Computed values

Calculations on Ga3AlNAs3 (P3m1) with HSE06 yield a calculated band gap of 0.00 eV.
With r2SCAN+D3(BJ), we obtain for Al2Ga2GeSb2Te (C2) a calculated band gap of 1.01 eV.
As measured, TiSrO3 (perovskite) has a band gap of 3.2 eV (approximate value). With TPSS, we obtain for TiSrO3 (R-3c, #167) a calculated band gap of 2.00 eV.
With PBEsol+D3(BJ), we obtain for ZnAuCuGeSe4 (I-4, #82) a calculated band gap of 0.00 eV.
Calculations on YLi3Sb2 (P-3m1, #164) with HSE06 yield a calculated band gap of 0.19 eV.
Calculations on ordered Sr0.5Ca0.5PbTe0.5SeS0.5 (Pm, #6) with evGW0@r2SCAN yield a calculated band gap of 2.36 eV.
With optB88-vdW, we obtain for SnGeSiO6 (P312, #149) (-4.5% biaxial strain in the (0001) plane) a calculated band gap of 2.57 eV.
Calculations on FeZr2Ge (P2_1/m, #11) with HSE06 (remark: doubtful: it relaxed to a cell whose proportions differ from the given one's by over 8%) yield a calculated band gap of 0.00 eV.
Calculations on Lu2Y2O (P4/mmm, #123) with HSE06 yield a calculated band gap of 0.00 eV.
Calculations on W2ZrN3 (R32, #155) (on the lattice of TiW2N3) with SCAN yield a calculated band gap of 0.00 eV.
Calculations on ordered Sn0.375Si0.125Ge0.5 (Amm2, #38) with PBEsol yield a calculated band gap of 0.00 eV.
Calculations on BiSbSe3 (Pmn2_1, #31) with DD-r2SCANH yield a calculated band gap of 1.20 eV.
Calculations on BaMgSe2 (P4/mmm) with WC yield a calculated band gap of 0.29 eV.
In the lab, In0.5Ga0.5N (alloy, wurtzite, P63mc) shows a band gap of 1.75 eV (film, 295 K, optical absorption). Calculations on ordered In0.5Ga0.5N (R-3m, #166) (+0.8% biaxial strain in the (10-10) plane) with LDA yield a calculated band gap of 0.31 eV.
Calculations on ordered GaP0.5Sb0.5 (Cm, #8) with PBEsol+D3(BJ) yield a calculated band gap of 0.35 eV.
When unstrained MnPd (P4/mmm) is measured, the band gap is 0 eV (metallic, no gap). Calculations on B2 MnPd (Pm-3m) (+5.4% shear strain between [110] and [001]) with HSE03 (remark: not the ground state) yield a calculated band gap of 0.00 eV.